DFT results

Q: What does PBE+D3 give for A15 Cr3Ir?
A: The enthalpy of formation is -0.06 eV per atom.

Task: estimate the r2SCAN+D3 result for antifluorite dirubidium oxide (Fm-3m, cubic).
Answer: enthalpy of formation -1.13 eV per atom
Experimentally, Rb2O (Fm-3m) has a formation enthalpy of -1.17 eV/atom (298 K).

Q: What does DFT-r2SCAN give for RbSb (P212121)?
A: The enthalpy of formation is -0.58 eV per atom.
Experimentally, RbSb (P212121) has a formation enthalpy of -100 kJ/mol, or -0.5182 eV/atom (298.15 K, National Bureau of Standards selected value).

Task: estimate the MACE-MPA-0 (a learned potential that was trained on PBE), at its own relaxed structure and not DFT's result for MnSn2 (I4/mcm).
Answer: enthalpy of formation 0.01 eV per atom
As measured, it has a formation enthalpy of -27.4 kJ/mol (tetragonal, 298 K).

Q: What does SCAN give for K3Nb2AsSe11 (Cc, monoclinic)?
A: The enthalpy of formation is -0.84 eV per atom.

Task: estimate the rVV10 result for C15 ytterbium dialuminide.
Answer: enthalpy of formation -0.43 eV per atom

Task: estimate the DFT-PBEsol result for Zr5Ge3 (P63/mcm).
Answer: enthalpy of formation -0.88 eV per atom

Task: estimate the LAK result for polydymite (trinickel tetrasulfide).
Answer: enthalpy of formation -0.49 eV per atom
Experiment gives Ni3S4 (Fd-3m) a formation enthalpy of -301.2 kJ/mol (298 K).

Q: What does r2SCAN+D3 give for monticellite (calcium magnesium orthosilicate)?
A: The enthalpy of formation is -3.26 eV per atom.
As measured, it has a formation enthalpy of -540.6 kcal/mol (monticellite, 298 K).

Task: estimate the DFT-r2SCAN result for delta-caesium tin iodide.
Answer: enthalpy of formation -1.07 eV per atom

Task: estimate the PBE0 result for CsBi3Se5 (Pnma, orthorhombic).
Answer: enthalpy of formation -0.62 eV per atom

Q: What does DFT-PBEsol give for uranium trialuminide (Pm-3m, cubic)?
A: The enthalpy of formation is -0.05 eV per atom.
As measured, it has a formation enthalpy of -108.4 kJ/mol (298 K, adiabatic calorimetry).

Task: estimate the DFT-HSE06 result for orthorhombic europium manganite.
Answer: enthalpy of formation -2.48 eV per atom

Q: What does DFT-PBE give for orthorhombic barium diiodide?
A: The enthalpy of formation is -1.82 eV per atom.
Experiment gives it a formation enthalpy of -605.4 kJ/mol (C23, 298 K).

Q: What does r2SCAN, corrected for spin-orbit coupling give for trithorium tetranitride (R-3m, rhombohedral)?
A: The enthalpy of formation is -1.84 eV per atom.
In experiments on it, the formation enthalpy is -1315 kJ/mol (298 K).

Q: What does revPBE+D3 give for B1 sodium bromide?
A: The enthalpy of formation is -1.67 eV per atom.
In experiments on it, the formation enthalpy is -361 kJ/mol (compiled standard enthalpy).

Task: estimate the DFT-PBEsol result for cubic perovskite KMnF3 (Pm-3m).
Answer: enthalpy of formation -2.50 eV per atom

Q: What does r2SCAN+D3 give for Tl2TeI6 (P2_1/c, monoclinic)?
A: The enthalpy of formation is -0.43 eV per atom.

Task: estimate the revTPSS result for c-trizirconium tetranitride.
Answer: enthalpy of formation -1.63 eV per atom

Task: estimate the r2SCAN+rVV10 result for NbCo3 (P63mc).
Answer: enthalpy of formation -0.04 eV per atom
As measured, NbCo3 (phase not stated) has a formation enthalpy of -14.1 kcal/mol (298 K).

Task: estimate the revPBE result for Fe3P (I-4).
Answer: enthalpy of formation -0.33 eV per atom
Experiment gives it a formation enthalpy of -164 kJ/mol (298 K).

Task: estimate the r2SCAN+D3 result for Gd5Si3 (P6_3/mcm, hexagonal).
Answer: enthalpy of formation -0.75 eV per atom

Q: What does r2SCAN+D4 give for filled skutterudite CeOs4P12?
A: The enthalpy of formation is -0.75 eV per atom.

Q: What does HSEsol give for Fe2Ge3 (P-4c2)?
A: The enthalpy of formation is 0.12 eV per atom.

Q: What does rVV10 give for cubic cuprous nitride?
A: The enthalpy of formation is 0.29 eV per atom.
Measurements on Cu3N (Pm-3m) find a formation enthalpy of 74.4 kJ/mol (D0_9, 298.15 K).

Q: What does HSE06, corrected for spin-orbit coupling give for Ba2YInTe5 (Cmc2_1, orthorhombic)?
A: The enthalpy of formation is -1.52 eV per atom.

Task: estimate the DFT-HSE06 result for ZrIrSn (P-62c, hexagonal).
Answer: enthalpy of formation -0.95 eV per atom

Q: What does rev-vdW-DF2 give for lutetium(III) nitride (Fm-3m, cubic)?
A: The enthalpy of formation is -1.97 eV per atom.
Experiment gives it a formation enthalpy of -72.2 kcal/mol, or -1.57 eV/atom (NaCl type).

Task: estimate the optB86b-vdW result for rock-salt scandium(III) nitride (Fm-3m, cubic).
Answer: enthalpy of formation -2.16 eV per atom
Measurements on it find a formation enthalpy of -1.48 eV/atom (298 K).

Q: What does SCAN give for Cr5B3 (I4/mcm, tetragonal)?
A: The enthalpy of formation is -0.25 eV per atom.
As measured, it has a formation enthalpy of -248.9 kJ/mol (tetragonal, 298 K).

Q: What does RPBE give for Cs3Cu2I5 (Pnma, orthorhombic) (remark: it relaxed far from the starting structure)?
A: The enthalpy of formation is -1.02 eV per atom.

Task: estimate the MS2 result for orthorhombic silicon(IV) selenide.
Answer: enthalpy of formation -0.45 eV per atom
Measurements on it find a formation enthalpy of -180 kJ/mol, or -0.61 eV/atom (298 K, thermochemical tables).